Simulation summary

YAlN2 (No. 166) was studied in LDA, where its calculated minimum direct band gap equals 2.013 eV. A two-dimensional structure of ZrPI (No. 156) (number of layers: 1) was studied in HSE06, where its calculated minimum direct band gap equals 2.683 eV. Within PBE+U+D3(BJ), the Cu3In2AlO6(100) surface (No. 12) (21.1 Å thick) is found to have a calculated minimum direct band gap of 0.145 eV. Within HSE06@PBE, the alpha-quartz germania(0001) surface (No. 154) (7.5 Å thick) is found to have a calculated minimum direct band gap of 4.801 eV. Measurements on bulk GeO2 (hexagonal, quartz type, P3121) find a band gap of 6.6 eV. the γ-TaNO(001) surface (19.2 Å thick) was studied in PBE, where its calculated minimum direct band gap equals 1.924 eV. In experiments on bulk TaNO (C2/m), the smallest direct gap is 2.59 eV (powder, optical). Within PBEsol, the Mg5S3Se2(010) surface (No. 8) (4.1 Å thick) is found to have a calculated minimum direct band gap of 3.328 eV. A (11-20)-cut slab of InN (indium(III) nitride) (about 7 Å thick, with gallium in place of the outermost indium) was studied in RPBE, where its calculated minimum direct band gap equals 0.850 eV. A two-dimensional structure of Sb2SeTe2 (No. 6) (number of layers: 1) was studied in HSE06@PBE, where its calculated minimum direct band gap equals 1.229 eV. When bulk Sb2SeTe2 (alloy, R-3m) is measured, the band gap is 0.38 eV (4.2 K, infrared transmission).